Compound; Space group; Case; Theory; Remark; Result; measured
Mg2Ti4CN; P-3m1; -; HSE06; -; calculated E_gap 0.0 eV; -
RuNi2Al3; P-3m1; -; WC; doubtful: it includes the strain energy of another functional's geometry; ΔHf -0.7 eV/atom; -
Ti2VAlN2; Imm2; -; PBEsol; -; bulk modulus B 191 GPa; -
Sr2CaMgZn2N4; Amm2; -; HSE06; doubtful: the cell and its end members may not have kept one structure; ΔH_mix relative to SrCaZnN2 (I4mm) and SrMgZnN2 (I4mm) 4.328 meV/atom; -
BaPb2MgO; P4/mmm; -; r2SCAN; -; volume 27 A^3/atom; -
Au2GeSb; R-3m; -; PBEsol; -; bulk modulus B 101 GPa; -
Pb3SnSTe3; R3m; -; PBEsol; without LO-TO splitting; top zone-centre optical mode 181 cm⁻¹; -
BC8 Si; -; ε_biax = +0.5% in the (110) plane; PET-OMat-S (machine-learned potential); without LO-TO splitting; top zone-centre optical mode 448 cm⁻¹; unstrained Si (Fd-3m): highest zone-centre phonon = 521 cm⁻¹ (at room temperature, by Raman spectroscopy)